DFT results

B1 O3 Pr1 (space group P21/m) by HSE06 (remark: 4f moments left out) => magnetic moment 0.00 μB per atom
AgScO2 (space group Pna21) by an optimally tuned hybrid (PBE-based, with a spin-orbit correction) => theoretical Eg^dir − Eg (optimally tuned hybrid) 0.28 eV
In1 P1 Ru2 (space group Pmmn) by r2SCAN => density 9.07 g/cm³, formation energy with respect to competing phases -18 meV per atom, E_coh per atom 5.04 eV/atom, density of states at the Fermi level 0.47 per eV per atom
Ag3 O5 Rb12 (space group P-3m1) by r²SCAN+rVV10 => density 4.46 g/cm³, E_coh per atom 2.48 eV/atom, density of states at the Fermi level 0.109 per eV per atom
Ca1 Nb1 O28 Si8 Sr1 Ta3 (space group P1) by r2SCAN => density 4.04 g/cm³, formation energy with respect to competing phases 51 meV per atom, E_coh per atom 6.67 eV/atom
O2 Te1 (space group Pbcn) by HSE06 => heat of formation -0.94 eV/atom; vs expt.: O2 Te1 (P43212): formation enthalpy -322.7 kJ/mol (298.15 K)
As3 In5 Se3 (space group Pmm2) by strained cells' stresses (r²SCAN+rVV10) => longitudinal elastic stiffness given to AMSET 62 GPa
Na2 Ni1 O4 Ti1 (space group P2/c) by HSE06 (remark: with a line 91% as strong at 281 cm⁻¹) => strongest IR peak position in HSE06 335 1/cm